DFT results

In2TeSe [No. 160], under an applied pressure of 4 GPa by LDA -> computed minimum vertical band gap 0.331 eV
Cd3Se2Te [No. 156] by PBEsol (remark: doubtful: the gap is so narrow that the bands may be crossed or inverted) -> computed minimum vertical band gap 0.064 eV
CdI2-type HfSe2, under an applied pressure of 1 GPa by vdW-DF-cx (remark: doubtful: the gap is so narrow that the bands may be crossed or inverted) -> computed minimum vertical band gap 1.263 eV; vs observed: HfSe2 (1T, P-3m1) at ambient pressure: smallest direct gap 2.02 eV (reflectivity)
Ga3InAs4 [No. 115] by WC (remark: doubtful: the gap is so narrow that the bands may be crossed or inverted) -> computed minimum vertical band gap 0.018 eV; vs observed: In0.25Ga0.75As (alloy, F-43m): band gap 1.18 eV (film, strained on GaAs, optical measurement)
HgCd2SeTe2 [P3m1], on the lattice of HgZn2SeTe2 by revPBE (remark: doubtful: the gap is so narrow that the bands may be crossed or inverted) -> computed minimum vertical band gap 0.084 eV
InGa5N6 [No. 156], ε_biax = -0.5% in the (0001) plane by HSE06@PBE -> computed minimum vertical band gap 1.935 eV
4H-SiC, ε_biax = -0.8% in the (0001) plane by HSE06@PBE -> computed minimum vertical band gap 4.395 eV; vs observed: unstrained SiC (3C, F-43m): smallest direct gap 6.0 eV (298 K)
cubic CdF2 by HSE06 -> computed minimum vertical band gap 5.005 eV; vs observed: smallest direct gap 8.7 eV
spinel Ge3N4, ε_biax = -0.75% in the (001) plane by r2SCAN -> computed minimum vertical band gap 2.657 eV
Ga2Al2SiO8 [Cm], +1.5% biaxial strain in the (001) plane by HSE06@PBE -> computed minimum vertical band gap 5.120 eV
LiBS2 [No. 122] by PBE+D3(BJ) -> computed minimum vertical band gap 2.518 eV
SnPbO3 [No. 99] by HSEsol -> computed minimum vertical band gap 3.526 eV; vs observed: SnPbO3 (Fd-3m): band gap 2.8 eV (powder, UV-vis diffuse reflectance)
BaH2 [No. 136] by PBE -> computed minimum vertical band gap 2.011 eV
GaInP2 [No. 8], under an applied pressure of 0.5 GPa by HSE06@PBE -> computed minimum vertical band gap 1.929 eV; vs observed: GaInP2 (alloy, F-43m) at ambient pressure: band gap 1.9 eV (295 K)
TiSi2O6 [C222], +2% uniaxial strain along [100] by GLLB-SC -> computed minimum vertical band gap 6.865 eV
SnSe, ultrathin sheet by HSE06 -> computed minimum vertical band gap 1.160 eV
Nb2MgPbSr2O9 [No. 164], under an applied pressure of 10 GPa by PBE -> computed minimum vertical band gap 3.205 eV
Zn2SnGeO6 [R3], -0.8% biaxial strain in the (0001) plane by HSE06@PBE -> computed minimum vertical band gap 3.317 eV
TiO2 [No. 152] by HSEsol -> computed minimum vertical band gap 5.024 eV; vs observed: TiO2 (anatase, I41/amd): smallest direct gap 3.5 eV
Al2YLaO6 [No. 121], ε_biax = +2% in the (100) plane by PBE0@PBE -> computed minimum vertical band gap 5.981 eV
Pb5STe4 [No. 139], ε_biax = +1.5% in the (001) plane by HSE06 -> computed minimum vertical band gap 0.987 eV
ScAlN2 [P4/mmm], +0.8% biaxial strain in the (110) plane by GW (G0W0@PBEsol) -> computed minimum vertical band gap 1.849 eV
In3Se2S, ultrathin sheet, biaxially strained in plane by +1% by r2SCAN -> computed minimum vertical band gap 1.909 eV
half-Heusler TiCoSb [F-43m], at 2 GPa by GW (G0W0@PBE) -> computed minimum vertical band gap 2.034 eV